{"formula": "Al₃AsSb₂", "sg": "P3m1, trigonal", "case": "under 1 GPa pressure", "xc": "MS-PBEl", "volume [Å³/atom]": 27.3}
{"formula": "BaCaCuAl", "sg": "R3m, rhombohedral", "xc": "r2SCAN+rVV10", "volume [Å³/atom]": 33.0}
{"formula": "HfAuCuAl", "sg": "F4̄3m, cubic", "xc": "PBEsol", "volume [Å³/atom]": 16.1}
{"formula": "Ti₃MnFe₂", "sg": "P4/mmm, tetragonal", "case": "under 8 GPa pressure", "xc": "HSEsol", "volume [Å³/atom]": 12.0}
{"formula": "ZnAlBO₄", "sg": "I4̄, tetragonal", "xc": "PBEsol", "volume [Å³/atom]": 10.1}
{"formula": "beta-mercuric sulfide", "sg": "F4̄3m, cubic", "case": "-0.5% strain applied along the [001] axis", "xc": "PBEsol+D3", "volume [Å³/atom]": 24.0, "observed": "unstrained HgS (F-43m): volume 25.05 Å³/atom (diffraction)"}
{"formula": "Ru₂Ni₃Ag", "sg": "P4/mmm, tetragonal", "xc": "r2SCAN-L", "volume [Å³/atom]": 12.9}
{"formula": "PdCu₂In", "sg": "P4/mmm, tetragonal", "xc": "PBEsol", "volume [Å³/atom]": 14.3}
{"formula": "BaCa₃Zn₄Ge₄", "sg": "C2/m, monoclinic", "case": "-1.6% strain applied along the [001] axis", "xc": "PET-OMAD-S (machine-learned potential)", "volume [Å³/atom]": 22.3}
{"formula": "ZrMo₂N₃", "sg": "P4/nmm, tetragonal", "xc": "r²SCAN", "volume [Å³/atom]": 10.7}
{"formula": "PtRuCuAl", "sg": "P42/mmc", "xc": "HSE06", "remark": "doubtful", "volume [Å³/atom]": 13.4}
{"formula": "BaPdAlIn", "sg": "R3m, rhombohedral", "xc": "r²SCAN", "volume [Å³/atom]": 27.2}
{"formula": "MgHgS2", "sg": "R-3m", "case": "at 6 GPa", "xc": "r²SCAN", "volume [Å³/atom]": 21.5}
{"formula": "Nb₂AlC", "sg": "R3̄m, rhombohedral", "xc": "r²SCAN", "volume [Å³/atom]": 14.8}
{"formula": "RbK2P", "sg": "Fm-3m", "xc": "r2SCAN+D3(BJ)", "volume [Å³/atom]": 30.5}
{"formula": "aluminum nitride", "sg": "F4̄3m, cubic", "xc": "PBEsol", "volume [Å³/atom]": 10.5, "observed": "AlN (P63mc): volume 10.43 Å³/atom (diffraction)"}